Computed values

Task: estimate the HSEsol result for antiferrodistortive TiSrO₃.
Answer: theoretical maximum gap around the Fermi energy 3.399 eV and theoretical E_LUMO − E_HOMO 3.399 eV
Measurements on it find a band gap of 3.22 eV (perovskite, single crystal, 8 K, photoluminescence).